sX-LDA predicts that Be2Si2P3Sb in C2 has a volume of 17.8 Å³ per atom.

PET-OMat-S (machine-learned potential) gives Cu2ZnSiS3Te in Cm, no. 8 (Cm order with 50% unlike pairs) a volume of 20.3 Å³ per atom.

MACE-MPA-0 (machine-learned potential) gives RuPd5 in C2/m, no. 12 (-1.6% uniaxial strain along [100]) a volume of 15.0 Å³ per atom.

hybrid DFT (HSE06) predicts that TiAg in P4/mmm has a volume of 17.0 Å³ per atom. Experiment gives TiAg (P4/mmm) a volume of 17.17 Å³/atom (diffraction).

DFT-PBEsol gives Y4Sb3S in Pmm2, no. 25 (+0.5% biaxial strain in the (100) plane) a volume of 27.7 Å³ per atom.

DFT-PBEsol gives SrCu2O3 in Pmmn, no. 59 (+0.8% biaxial strain in the (010) plane) a volume of 13.2 Å³ per atom.

PET-OMat-S (machine-learned potential) gives Pb2MgCdSn2Se6 in C2, no. 5 (-1.5% biaxial strain in the (010) plane) a volume of 26.4 Å³ per atom.

DFT (r2SCAN) predicts that Zr3TiSb2As2 in P3m1 (P3m1 order with 20% unlike pairs) has a volume of 21.6 Å³ per atom.

PET-OMat-S (machine-learned potential) predicts that AgCuHgGeS4 in Ama2, no. 40 has a volume of 22.4 Å³ per atom.

DFT-PBEsol gives Eu2H3Cl in P-3m1 a volume of 14.7 Å³ per atom.

hybrid DFT (HSE06) predicts that Mg2ZnHgSe4 in Cm (+2% uniaxial strain along [100]) has a volume of 26.4 Å³ per atom.

DFT (r2SCAN) predicts that SnPTe3 in P2_1/m, no. 11 has a volume of 31.1 Å³ per atom.

DFT-PBEsol gives Co2Nb3Ge4 in C2/m, no. 12 a volume of 14.8 Å³ per atom.

DFT-PBEsol gives Y4Ir3Au in P4/mmm a volume of 20.1 Å³ per atom.

PET-OMAD-S (machine-learned potential) gives Ir3Sn4 in C2/m, no. 12 (-2.4% uniaxial strain along [100]) a volume of 19.6 Å³ per atom.

DFT (r2SCAN) gives RuCuC5N6O in I4mm a volume of 21.1 Å³ per atom.

DFT (r2SCAN) gives ZrTi5AlAs2 in Amm2, no. 38 a volume of 17.2 Å³ per atom.

PET-OMat-S (machine-learned potential) predicts that VRh in Cmmm, no. 65 (-2% biaxial strain in the (001) plane) has a volume of 13.4 Å³ per atom. Experimentally, unstrained VRh (P4/mmm) has a volume of 13.58 Å³/atom (diffraction).

r2SCAN+D3(BJ)-ATM predicts that Sr2Ir in I4/mcm, no. 140 has a volume of 29.6 Å³ per atom.

MS1 gives SnGe3C6 in I-4m2, no. 119 a volume of 11.4 Å³ per atom.

DFT-PBEsol gives V2TaIr9 in P4/mmm, no. 123 a volume of 14.0 Å³ per atom.

DFT-PBEsol predicts that CaPb3 in Pm-3m, no. 221 (-2% biaxial strain in the (001) plane) has a volume of 28.3 Å³ per atom. Experimentally, unstrained CaPb3 (Pm-3m) has a volume of 29.25 Å³/atom (diffraction).

r2SCAN+rVV10 predicts that Pt5Se6Te4 in P-3m1, no. 164 has a volume of 22.3 Å³ per atom.

PET-OMat-S (machine-learned potential) predicts that Mn2NiGe in P4/mmm has a volume of 12.3 Å³ per atom.